Simulation summary

Crystal & Space group & Case & Theory & Computed E$_g$ [eV] & experiment \\
\hline
galena (PbS) & - & - & LAK & 1.25 & band gap 0.4 eV (298 K) \\
Ni3Zn & Pm-3m & - & DFT (LDA) & 0.00 & - \\
LiPdGa$_2$ & Fm$\bar{3}$m, No. 225 & - & AM05 & 0.00 & - \\
K$_3$Cl$_2$Br & I4/mmm, No. 139 & uniaxial [110] strain of +1% & HSE06@PBE & 5.94 & - \\
Mg$_3$Si$_2$GeAs$_6$ & P31m, No. 157 & - & DFT-r2SCAN & 0.00 & - \\
CsBiF$_4$ & R$\bar{3}$m, No. 166 & at 1.5 GPa & rev-vdW-DF2 & 4.60 & - \\
Hf$_4$SSe$_6$Te & Pm, No. 6 & +2.4% biaxial (001) strain at constant perpendicular cell length & PBE0 & 1.26 & - \\
rhombohedral Bi & R$\bar{3}$m, No. 166 & +4.5% [1$\bar{1}$00]/[0001] shear strain & WC & 0.00 & unstrained Bi (R-3m): smallest direct gap 0.01 eV (0 K, L-point gap of a semimetal, indirect band overlap) \\
SnPtS$_2$Se$_2$ & P3m1, No. 156 & uniaxial [1$\bar{1}$00] strain of -1.2% & HSE06@PBE & 1.02 & - \\
WSe$_2$ & - & two-dimensional crystal & HSE06@PBE & 2.06 & - \\
ordered Sc$_{0.5}$Ga$_{0.5}$N & Pmmn, No. 59 & in the ScInN$_2$ lattice & HSE03 & 2.01 & - \\
CdSnGe$_2$O$_7$ & C2, No. 5 & - & HSE06@PBE & 3.62 & - \\
SnGeSSe & Pm, No. 6 & biaxial ε$_∥$ = +3%, (001) plane & DFT (LDA) & 0.93 & - \\
CsSnClI$_2$ & Pmmm, No. 47 & - & GW (G₀W₀@PBE) & 2.65 & - \\
Mn$_3$AlC & Pm$\bar{3}$m, No. 221 & FM state & TPSS & 0.00 & - \\
Ba2ZrTiO6 & P4/mmm & +1% uniaxial strain along [001] & DFT-HSE06 & 3.68 & unstrained Ba2ZrTiO6 (alloy, Pm-3m): band gap 3.3 eV (diffuse reflectance) \\
ordered Sn$_{0.2}$Si$_{0.8}$C & P3m1, No. 156 & - & DFT-PBEsol & 0.88 & - \\
PdSn4 & Ccce & -1.5% uniaxial strain along [001] & DFT-PBE & 0.00 & - \\
ordered InSe$_{0.5}$S$_{0.5}$ & P3m1, No. 156 & P3m1-ordered, unlike-pair fraction 33% & HSE06@PBE & 1.07 & - \\
In2GaAlN4 & P3m1 & - & DFT-PBE & 0.41 & - \\
CdInAlO$_4$ & R3m, No. 160 & - & DFT-PBE & 1.09 & - \\
Ca$_2$ZnN$_2$ & I4/mmm, No. 139 & - & LDA (VWN) & 0.66 & optical gap 1.6 eV (roughly, an indirect gap, at 300 K, by diffuse reflectance, on a polycrystal) \\
ordered YCl$_{1.5}$Br$_{1.5}$ & Pm, No. 6 & - & DFT-PBE & 3.33 & - \\
In$_3$AlP$_2$N$_2$ & Imm2, No. 44 & - & DFT-r2SCAN & 0.00 & - \\